Computed values

crystal	space group	system	method	remark	VBM depth below vacuum [eV]	measured
rhombohedral BiGeTe3 (0001)	R-3	-	r²SCAN+rVV10	-	5.24	-
AgZnGaSe3	C2221	(310) surface	r²SCAN	-	5.83	-
orthorhombic InLiS2 (010)	Pna21	-	r²SCAN+rVV10	-	6.46	-
ZnTe	F-43m	(110) surface	r²SCAN+rVV10	-	5.39	ionisation energy = 5.76 eV ((110) face)
orthorhombic CdCsErTe3 (010)	Cmcm	-	r²SCAN	4f levels left out	2.82	-
MgZn4O5	Cmc21	(010) surface	r²SCAN	-	5.78	-
rhombohedral GeO3Ti (0001)	R-3	-	r²SCAN+rVV10	-	5.64	-
monoclinic BaS2 (10-1)	C2/c	-	r²SCAN+rVV10	-	5.02	-
rhombohedral ordered CaSe0.75S0.25 (11-20)	R3m	-	r²SCAN+rVV10	-	5.27	-
SnGeO4	I-4	(100) surface	r²SCAN+rVV10	-	8.51	-
orthorhombic AgCsS3Th (010)	Cmcm	-	r²SCAN+rVV10	-	3.29	-
monoclinic Lu2O6W (013)	P2/c	-	r²SCAN	-	6.60	-
monoclinic Ba2Bi2O2Te3 (20-1)	C2/m	-	r²SCAN	-	5.12	-
orthorhombic BiLiO4Si (011)	Pnma	-	r²SCAN	-	5.99	-
double perovskite CaO6Sr2Te (011)	-	-	r²SCAN	-	3.75	-
monoclinic CsNbO6U (100)	P21/c	-	r²SCAN	-	5.02	-